Na2HgO2 (I4/mmm), +1.6% isotropic strain within the (001) plane / DFT-PBE / lowest optical phonon at the zone centre (negative if imaginary) 105.5 cm⁻¹ / mean electronic relative permittivity 3.547 / long-wavelength refractive index (mean over directions) 1.883
ScGe2SbTe5 (P3m1) / rVV10 / lowest optical phonon at the zone centre (negative if imaginary) 11.28 cm⁻¹
ZrVN2 (P4/mmm) / MACE-MPA-0 (machine-learned potential) / lowest optical phonon at the zone centre (negative if imaginary) 99.27 cm⁻¹
3C-SiC (F-43m), under uniaxial strain of -3% in the [110] direction / DFT-PBE / lowest optical phonon at the zone centre (negative if imaginary) 776.2 cm⁻¹ / mean electronic relative permittivity 6.965 / long-wavelength refractive index (mean over directions) 2.639; vs observed: unstrained SiC (3C, F-43m): electronic permittivity 6.38 (infrared transmission); unstrained SiC (cubic, F-43m): refractive index 2.65 (at 589 nm)
BN (F-43m), -2.4% uniaxial strain along [110] / DFT-r2SCAN / lowest optical phonon at the zone centre (negative if imaginary) 1037 cm⁻¹ / mean electronic relative permittivity 4.444; vs observed: unstrained BN (F-43m): electronic permittivity 4.46
Mg3La (Fm-3m) / DFT-r2SCAN / lowest optical phonon at the zone centre (negative if imaginary) 170.5 cm⁻¹
quartz (SiO2) (P3_221), -3% isotropic strain within the (0001) plane / revPBE / lowest optical phonon at the zone centre (negative if imaginary) 119.0 cm⁻¹
Ti2CrN3 (C2/m) / PET-OMat-S (machine-learned potential) / lowest optical phonon at the zone centre (negative if imaginary) -27.02 cm⁻¹
PtGe2Te3 (Immm) / PET-OMat-S (machine-learned potential) / lowest optical phonon at the zone centre (negative if imaginary) -52.23 cm⁻¹
tetragonal perovskite BaTiO3, under uniaxial strain of +1% in the [001] direction / PW91 / lowest optical phonon at the zone centre (negative if imaginary) -113.5 cm⁻¹
RuIrNi2Al4 (R-3m) / SevenNet-0 (machine-learned potential) / lowest optical phonon at the zone centre (negative if imaginary) 84.05 cm⁻¹
AgAu2 (Immm) / PET-OMat-S (machine-learned potential) / lowest optical phonon at the zone centre (negative if imaginary) 62.29 cm⁻¹